First-principles data

When monoclinic Cu₂MgSiSe₂Te₂ (C2) is calculated with DFT-r2SCAN, the calculated smallest direct gap is 1.191 eV.
We ran DFT-PBEsol on triclinic Zn₃HgW₂O₈ (P1) (under uniaxial strain of +2.4% in the [001] direction) and found that its calculated smallest direct gap is 1.319 eV.
We ran SCAN on kesterite-type Cu₂ZnGeSe₄ and found that its calculated smallest direct gap is 0.209 eV. Experiment gives Cu2ZnGeSe4 (I-4) a band gap of 1.38 eV (powder, diffuse reflectance).
When triclinic AlZn₂SbSO₅ (P1) is calculated with PBE0, the calculated smallest direct gap is 3.111 eV.
We ran rev-vdW-DF2 on monoclinic Na₂CaHfTe₄ (P2/m) ((001) biaxial strain, ε∥ = -2.4%, ε⊥ = 0) (remark: doubtful: the gap is so narrow that the bands may be crossed or inverted) and found that its calculated smallest direct gap is 0.021 eV.
We ran DFT (LDA) on tetragonal SrO (P4₂/mnm) and found that its calculated smallest direct gap is 2.107 eV. Experiment gives SrO (NaCl type, Fm-3m) a smallest direct gap of 5.79 eV (single crystal, 2 K, direct gap at X point).
When rhombohedral Pb₃Zn₂S₂Se₃ (R3m) is calculated with LC-ωPBE, the calculated smallest direct gap is 5.351 eV.
When rhombohedral Sc₅InGaN₇ (R3m) is calculated with r²SCAN+D3(BJ), the calculated smallest direct gap is 1.804 eV.
We ran DD-r²SCANH on Sr4N2Se (Cmcm) and found that its calculated smallest direct gap is 1.840 eV.
When orthorhombic GaAlNP (Pmc2₁) (external pressure of 3 GPa) is calculated with HSEsol, the calculated smallest direct gap is 1.186 eV.
We ran DFT-HSE06 on triclinic Cd₄Hg₂S₄TeSe (P1) ((001) biaxial strain, ε∥ = +4.5%, ε⊥ = 0) and found that its calculated smallest direct gap is 0.935 eV.
When GaB2As3 (Imm2) is calculated with PBEsol+D3(BJ), the calculated smallest direct gap is 0.575 eV.
When Lu2C3N6 (R32) is calculated with HISS, the calculated smallest direct gap is 5.613 eV.
We ran rVV10 on trigonal TiP₂O₆F₂ (P3̄m1) (+0.75% equibiaxial strain in (0001)) and found that its calculated smallest direct gap is 2.229 eV.
When BeZn2Te3 (P3m1) (at 1 GPa) is calculated with PBEsol+U+D3(BJ)-ATM, the calculated smallest direct gap is 2.029 eV.
When LaSeF (R-3m) (on the lattice of LaSF) is calculated with DFT-HSE06, the calculated smallest direct gap is 3.593 eV. Measurements on unstrained LaSeF (P4/nmm) find a band gap of 2.3 eV (powder, diffuse reflectance).
We ran HSE06+D3 on monoclinic NO2 (P21/c) (at 4 GPa) and found that its calculated smallest direct gap is 4.199 eV.
When Rb3BiSe4 (I-43m) is calculated with evGW0@PBEsol, the calculated smallest direct gap is 2.394 eV.
We ran DFT-HSE06 on orthorhombic CaCdZn₂S₄ (Amm2) (under uniaxial strain of +0.75% in the [100] direction) and found that its calculated smallest direct gap is 2.808 eV.
When ZnPbP2 (I-42d) (+1% biaxial strain in the (001) plane) is calculated with HISS, the calculated smallest direct gap is 0.926 eV, the energy relative to the unstrained cell is 1.610 meV/atom and the mean in-plane stress, positive in tension is 1.094 GPa.
We ran WC on rhombohedral Sc₂In₂GaN₅ (R3m) and found that its calculated smallest direct gap is 1.742 eV.
When cubic MgZrF₆ is calculated with DFT-HSE06, the calculated smallest direct gap is 9.166 eV.
When trigonal LiLuS₂ (P3̄m1) is calculated with WC, the calculated smallest direct gap is 2.491 eV.
When orthorhombic Cu₂HgGeSe₂Te₂ (Fmm2) is calculated with DFT-HSE06 (remark: doubtful), the calculated smallest direct gap is 0.312 eV.